Computed values

crystal; space group; experiment; theory; average volume per atom [Å³/atom]
Ni2TiMg2; P-3m1; -; r2SCAN; 16.1
Ta3Hg2Se6; P3m1; -; r²SCAN+rVV10; 23.6
tolovkite (IrSbS); P213; IrSbS (Pca21): volume = 18.23 Å³/atom (diffraction); r²SCAN+D4; 18.5
InGeSiP; Pmn21; -; r²SCAN+rVV10; 23.1